First-principles data

F6NiW [R-3, no. 148] | PBEsol | magnetization M: 0.00 μB/atom
FeAl [Pm-3m] | PBEsol | magnetization M: 0.36 μB/atom
ClFeNaO6 [P312, no. 149] | TM | magnetization M: 0.22 μB/atom
CoPtH6 [R-3] | r²SCAN+SOC | magnetization M: 0.12 μB/atom
S4Sc2Ti [Cmmm, no. 65], fixed Sc2HfS4 cell | WC | magnetization M: 0.10 μB/atom
F6GaV [R-3, no. 148] | LDA (remark: doubtful: it relaxed to a cell whose proportions differ from the given one's by over 8%) | magnetization M: 0.25 μB/atom
HfN4TiW2 [Pmm2, no. 25] | HSE06 | magnetization M: 0.04 μB/atom
FeIr7 [Fm-3m, no. 225] | LDA (remark: not the ground state) | magnetization M: 0.31 μB/atom
defect chalcopyrite Ga2MnSe4, under biaxial strain of -2.4% in the (001) plane | LDA | magnetization M: 0.71 μB/atom
F6MoSr [C2/m, no. 12], +1.5% equibiaxial strain in (100), other strain components zero | PBEsol | magnetization M: 0.25 μB/atom
NiPrSi [P4/nmm, no. 129] | PBEsol+U | magnetization M: 0.77 μB/atom
Co4Fe6NiPt [C2/m, no. 12] | r²SCAN (remark: doubtful: it relaxed to a cell whose proportions differ from the given one's by over 8%) | magnetization M: 2.23 μB/atom
AlMn [Cmcm, no. 63] | LDA | magnetization M: 1.19 μB/atom
L12 Co3Ti [Pm-3m, no. 221], -3.6% equibiaxial strain in (111), other strain components zero | r²SCAN+rVV10 (remark: doubtful) | magnetization M: 0.68 μB/atom
Ag4In2ScTi5 [I4/mmm, no. 139] | r²SCAN | magnetization M: 0.54 μB/atom
NiAs-type CrTe | PBEsol | magnetization M: 1.70 μB/atom [lab value: saturation moment per atom 1.23 μB (B8_1 (NiAs type), given as 2S)]
BrErS [Pmmn, no. 59] | r²SCAN+D3(BJ) | magnetization M: 1.00 μB/atom
VRuAuZn [F-43m] | WC | magnetization M: 0.30 μB/atom
CsCl-type CoSi [Pm-3m, no. 221], shear strain of +4.5% between the [001] and [110] directions | PBEsol | magnetization M: 0.24 μB/atom
Mn2CoAl [P4mm] | PBEsol+SOC | magnetization M: 1.68 μB/atom [lab value: Mn2CoAl (F-43m): saturation moment per atom 0.4825 μB (polycrystal, spontaneous magnetisation from isotherms at 2 K up to 10 T)]
Cs2F6KMo [Fm-3m, no. 225] | PBEsol+SOC | magnetization M: 0.30 μB/atom
AsGdNi [P63/mmc, no. 194], fixed LaNiAs cell | PBEsol | magnetization M: 2.37 μB/atom
Co2GeNi2Si [P4mm, no. 99] | r²SCAN | magnetization M: 0.29 μB/atom
Ni2O7PbSn2 [I4/mmm, no. 139] | PBEsol (remark: not the ground state) | magnetization M: 0.31 μB/atom
L12 FePt3 [Pm-3m, no. 221], under biaxial strain of -1.6% in the (001) plane | WC (remark: not the ground state) | magnetization M: 1.06 μB/atom [lab value: unstrained Fe0.25Pt0.75 (alloy, Fm-3m): saturation moment per atom 0.94 μB (4.2 K, magnetization)]
CaCl6Mn [C2, no. 5] | LDA+U | magnetization M: 0.38 μB/atom
CoCu10Ni [C2/m, no. 12] | LDA | magnetization M: 0.10 μB/atom
Fr2MoCuI6 [Fm-3m], at 1.5 GPa | PBEsol+U (remark: not the ground state) | magnetization M: 0.30 μB/atom
antiperovskite Co4N, +2% axial strain along [111] at fixed cross-section | r²SCAN | magnetization M: 1.36 μB/atom
IrSc2Ti3 [R-3m, no. 166] | PBEsol | magnetization M: 0.40 μB/atom
FeHgPt2 [P4/mmm, no. 123] | WC | magnetization M: 0.93 μB/atom
La2Mn2O3S2 [I4/mmm, no. 139] | WC (remark: not the ground state) | magnetization M: 1.08 μB/atom